Calculated properties

Crystal & Space group & Functional & Calculated band gap E_g [eV] & measured \\
\hline
SnSeS & #31 & HSE06 & 1.32 & SnSeS (alloy, P-3m1): band gap 1.59 eV (nanostructure, diffuse reflectance) \\
CeYO2I2 & #99 & HSE06 & 3.53 & - \\
Cs2TlRuOF5 & #107 & HSE06 & 3.30 & - \\
Y4CuIn & #15 & r²SCAN & 0.00 & - \\
MgTiI4 & P2/m & HSE06 & 2.51 & - \\
Rb3FeF6 & #225 & HSE06 & 5.40 & - \\
MnFe & #51 & r²SCAN & 0.00 & - \\
SrCaAg2Br6 & R3 & HSE06 & 3.43 & - \\
AgGa(SO4)2 & #12 & GW (G0W0 from r2SCAN) & 6.28 & - \\
Sr7Ir4O15 & #4 & HSE06 & 1.35 & - \\
MgCrV3S8 & R3m & r²SCAN & 0.00 & - \\
LiSr4B3N6 & Im-3m & HSE06 & 3.21 & - \\